Simulation summary

Sr3FeBi2O9 (P-3m1) by HSE06 -> density of states within about 0.4 eV of the Fermi energy 0.058 states/eV per atom, spin polarisation near the Fermi level -38.40 %, largest local magnetic moment (spin contribution) 4.095 Bohr magnetons
In4Ga2N3As3 (P3m1), +1.5% biaxial strain in the (0001) plane by HSE06 -> density of states within about 0.4 eV of the Fermi energy 0.082 states/eV per atom
In2GaAs3 (C2/m), +2% biaxial strain in the (001) plane, other dimensions held by PBEsol -> density of states within about 0.4 eV of the Fermi energy 0.343 states/eV per atom, E_strain 8.618 meV atom⁻¹, mean biaxial stress (tension positive) 3.112 GPa
BaOsPtO6 (P-31c) by r2SCAN-L (remark: doubtful: the average over energy may be far from the value at the Fermi level itself, and can even change the other way) -> density of states within about 0.4 eV of the Fermi energy 0.320 states/eV per atom
V5Au7 (C2/m) by r²SCAN -> density of states within about 0.4 eV of the Fermi energy 0.774 states/eV per atom, spin polarisation near the Fermi level 43.38 %, largest local magnetic moment (spin contribution) 2.149 Bohr magnetons
MnAu5 (Pmmn), +2.4% biaxial strain in the (100) plane, other dimensions held by r²SCAN -> density of states within about 0.4 eV of the Fermi energy 0.307 states/eV per atom, spin polarisation near the Fermi level -17.66 %, largest local magnetic moment (spin contribution) 4.271 Bohr magnetons
FePt12In3 (P4/mmm) by PBEsol -> density of states within about 0.4 eV of the Fermi energy 0.709 states/eV per atom, spin polarisation near the Fermi level 0.42 %, GH 76.83 GPa, E_VRH 207.8 GPa, C11 309.4 GPa, C12 200.5 GPa
Mg3HfTi2Ag6 (Cmmm) by r²SCAN -> density of states within about 0.4 eV of the Fermi energy 0.566 states/eV per atom, spin polarisation near the Fermi level 19.02 %, largest local magnetic moment (spin contribution) 1.108 Bohr magnetons
TaTe2 (tantalum(IV) telluride) (P63/mmc) by LDA -> density of states within about 0.4 eV of the Fermi energy 0.633 states/eV per atom
Sr3LiPd3 (Cmcm), +5.4% shear strain between [010] and [100] by r²SCAN -> density of states within about 0.4 eV of the Fermi energy 0.406 states/eV per atom, E_strain 5.209 meV atom⁻¹, shear stress σs 1.217 GPa
Sr2Mg2ZnCu3Si4 (Cm) by HSE06 -> density of states within about 0.4 eV of the Fermi energy 0.335 states/eV per atom
HfZr3Ti4Ge4 (Amm2), -1.2% biaxial strain in the (010) plane by r²SCAN -> density of states within about 0.4 eV of the Fermi energy 0.897 states/eV per atom, E_strain 4.580 meV atom⁻¹, mean biaxial stress (tension positive) -3.469 GPa
C4N5S3 (P-1), at 1 GPa by HSE06+D3(BJ) -> density of states within about 0.4 eV of the Fermi energy 0.139 states/eV per atom
Sr3V2Se7 (I4/mmm) by PBEsol -> density of states within about 0.4 eV of the Fermi energy 0.586 states/eV per atom, spin polarisation near the Fermi level 67.60 %, largest local magnetic moment (spin contribution) 1.180 Bohr magnetons
UPt2In (I4/mmm), +3% biaxial strain in the (001) plane by HSE06 -> density of states within about 0.4 eV of the Fermi energy 0.524 states/eV per atom, largest local magnetic moment (spin contribution) 1.939 Bohr magnetons
wolframite-type ferrous tungstate, +1.5% biaxial strain in the (001) plane by MVS -> density of states within about 0.4 eV of the Fermi energy 0.451 states/eV per atom, spin polarisation near the Fermi level -99.62 %, largest local magnetic moment (spin contribution) 3.766 Bohr magnetons; vs experiment: FeWO4 (P2/c): ordered moment 4.75 μB (for Fe, at 30 K, by neutron diffraction, on a powder)
Ir4Mn (C2/m) by PBEsol -> density of states within about 0.4 eV of the Fermi energy 0.953 states/eV per atom, largest local magnetic moment (spin contribution) 2.229 Bohr magnetons
TaNb5C3S6 (Cm) by r2SCAN+D3(BJ) -> density of states within about 0.4 eV of the Fermi energy 0.271 states/eV per atom, GH 50.30 GPa, E_VRH 123.8 GPa, Poisson's ratio from the Hill-averaged bulk and shear moduli 0.231
Fe2GaC (P-6m2), -3% biaxial strain in the (10-10) plane by PBEsol -> density of states within about 0.4 eV of the Fermi energy 0.655 states/eV per atom, largest local magnetic moment (spin contribution) 1.152 Bohr magnetons, E_strain 18.23 meV atom⁻¹, mean biaxial stress (tension positive) -10.23 GPa
SbTeSe4 (C2) by optPBE-vdW -> density of states within about 0.4 eV of the Fermi energy 0.361 states/eV per atom
AlB2-type TaB2 (P6/mmm) by PBEsol -> density of states within about 0.4 eV of the Fermi energy 0.329 states/eV per atom, GH 210.7 GPa, E_VRH 518.0 GPa, C11 626.6 GPa, C12 147.6 GPa, C13 212.5 GPa; vs experiment: shear modulus 228 GPa (powder), Young's modulus 478 GPa (ceramic, 298 K, extrapolated to zero porosity)
Pb4Si7C (Pm), on the lattice of Sn4Si7C by SG4 -> density of states within about 0.4 eV of the Fermi energy 0.232 states/eV per atom
Y2AsSb (P-6m2) by SOGGA -> density of states within about 0.4 eV of the Fermi energy 0.212 states/eV per atom
WSiO4 (Pmm2), Pmm2 order with 40% unlike pairs by MVS -> density of states within about 0.4 eV of the Fermi energy 0.215 states/eV per atom